DFT results

stishovite (SiO2) [P42/mnm]
functional: r²SCAN+rVV10
cell volume per atom: 7.8 Å³/atom
measured: volume 7.75 Å³/atom (diffraction)

ThRhP [P-6m2]
functional: r2SCAN meta-GGA
cell volume per atom: 19.7 Å³/atom

TiVN2 [R-3m]
functional: r2SCAN meta-GGA
cell volume per atom: 9.3 Å³/atom

RbTa2Se4 [P-6m2]
functional: DFT (PBE)
cell volume per atom: 26.9 Å³/atom